DFT results

Q: What does PBEsol give for ordered HgSe0.75S0.25 (P-43m)?
A: The density is 7.910 g/cm³, the mean distance to the nearest neighbour is 2.600 Å, the lattice constant a is 6.081 Å, the mean distance from S to its 4 nearest neighbours is 2.567 Å and the mean distance from Se to its 4 nearest neighbours is 2.656 Å.

Q: What does PBEsol give for half-Heusler TiPtGe (F-43m) (at 3 GPa)?
A: The bulk modulus is 182 GPa.

Q: What does r2SCAN give for TiMoAl2 (I4/mmm)?
A: The volume is 15.4 Å³ per atom.

Task: estimate the PBEsol result for LiGa2 (Fm-3m).
Answer: lowest optical phonon at the zone centre (negative if imaginary) 112.1 cm⁻¹

Task: estimate the HSE06@PBE result for InAlPAs (P3m1).
Answer: calculated smallest direct gap 1.964 eV

Task: estimate the PBEsol result for MgIn2GeN4 (I-4).
Answer: hole mass (harmonic mean over directions) 0.328 m_e, shear modulus (Hill average) 68.41 GPa, Young's modulus (Hill average) 177.5 GPa, elastic constant C11 194.9 GPa and elastic constant C12 122.7 GPa

Task: estimate the PBEsol result for GaBP2 (P3m1) (at 1.5 GPa).
Answer: volume 15.4 Å³ per atom

Task: estimate the PBEsol result for Li2PtGa (F-43m).
Answer: bulk modulus 93 GPa

Q: What does PW91 give for antifluorite Rb2S (Fm-3m) (+2.25% uniaxial strain along [001])?
A: The volume is 40.0 Å³ per atom.
In experiments on unstrained Rb2S (Fm-3m), the volume is 37.31 Å³/atom (diffraction).

Task: estimate the PBEsol result for BaMg2Sb2 (P-3m1) (on the lattice of BaMg2Bi2).
Answer: bulk modulus 32 GPa

Q: What does revPBE give for BeCdSSe (P3m1) (biaxial ε∥ = -1.5%, (0001) plane)?
A: The hole mass (harmonic mean over directions) is 0.379 m_e.

Q: What does PBEsol give for rhombohedral Sb (R-3m) (remark: doubtful)?
A: The density of states within about 0.2 eV of the Fermi level is 0.082 states/eV per atom and the Drude plasma energy (mean over directions) is 2.495 eV.

Q: What does PBEsol give for HfSiC2 (P3m1) (biaxial ε∥ = -0.8%, (0001) plane)?
A: The transverse speed of sound in a polycrystal is 2.826 km/s and the elastic Debye temperature is 402.9 K.

Q: What does PET-OMat-S (machine-learned potential) give for tetragonal GeO2 (biaxial ε∥ = +0.5%, (001) plane)?
A: The energy relative to the unstrained cell is 0.456 meV/atom and the mean in-plane stress, positive in tension is 1.475 GPa.

Q: What does WC give for rock-salt CaS (Fm-3m) (-1.2% uniaxial strain along [001])?
A: The hole mass (harmonic mean over directions) is 0.470 m_e.

Task: estimate the PBEsol result for SnCu2 (I4/mmm).
Answer: volume 15.2 Å³ per atom